Simulation summary

formula & space group & system & theory & remark & result & measured \\
\hline
Li$_{2}$Sc$_{2}$SiS$_{6}$ & Cc, no. 9 & - & MACE-MPA-0+D3(BJ) (machine-learned potential) & doubtful: it relaxed to a cell whose proportions differ from the given one's by over 8% & bulk modulus 37 GPa & - \\
β-boron oxide & Cmc2$_{1}$, no. 36 & - & PBEsol+D3(BJ) & - & mean atomic volume 7 Å3/atom & B2O3 (P3121): volume 9.05 Å³/atom (diffraction) \\
orthorhombic strontium zirconate & Pnma, no. 62 & (100) plane strained biaxially by +2% & DFT-r2SCAN & - & mean atomic volume 14 Å3/atom & unstrained SrZrO3 (Pnma): volume 13.79 Å³/atom (diffraction) \\
Al$_{7}$N$_{3}$As$_{3}$Sb & Imm2, no. 44 & - & DFT-HSE06 & - & computed bandgap energy 0.0 eV & - \\
Al2BiO5 & C2/c & - & DFT-HSE06 & - & computed bandgap energy 0.0 eV & - \\
MnCo$_{2}$PtNi$_{4}$ & P4/mmm, no. 123 & - & DFT-PBEsol & - & polycrystalline longitudinal elastic wave velocity v$_{l}$ 5.599 km/s; isotropic aggregate V$_{S}$ 3.047 km/s; elastic Debye temperature θ$_{D}$ 451.8 K & - \\
SrZnBiH & P3m1 & - & DFT-r2SCAN & - & elastic stiffness constant C$_{33}$ 60.73 GPa; elastic stiffness constant C$_{44}$ 29.66 GPa; Poisson's ratio (Voigt–Reuss–Hill average) 0.221; polycrystalline longitudinal elastic wave velocity v$_{l}$ 3.524 km/s; isotropic aggregate V$_{S}$ 2.109 km/s; elastic Debye temperature θ$_{D}$ 246.2 K & - \\
K$_{3}$NbO$_{4}$ & I-42m, no. 121 & - & DFT-PBEsol & - & frequency of the lowest Γ-point optical mode (negative values denote imaginary frequencies) 85.63 cm-1; average ε$_{∞}$ 2.563; static refractive index n(0) averaged over directions 1.601; refractive index difference n$_{e}$ − n$_{o}$ 0.001 & - \\
triuranium octoxide & Cmmm, no. 65 & - & DFT-r2SCAN & - & maximum local spin moment 1.040 μB & - \\
Mg$_{5}$Pd$_{3}$ & Cmmm, no. 65 & - & DFT (LDA) & doubtful: it includes the strain energy of another functional's geometry & heat of formation -0.6 eV/atom & - \\
ZrTa$_{6}$C$_{7}$ & C2/m, no. 12 & (001) plane strained biaxially by +3% & DFT-r2SCAN & - & mean atomic volume 12 Å3/atom & - \\
Co$_{3}$Zn$_{2}$Sn & P-3m1, no. 164 & - & DFT-PBE & - & heat of formation 0.0 eV/atom & - \\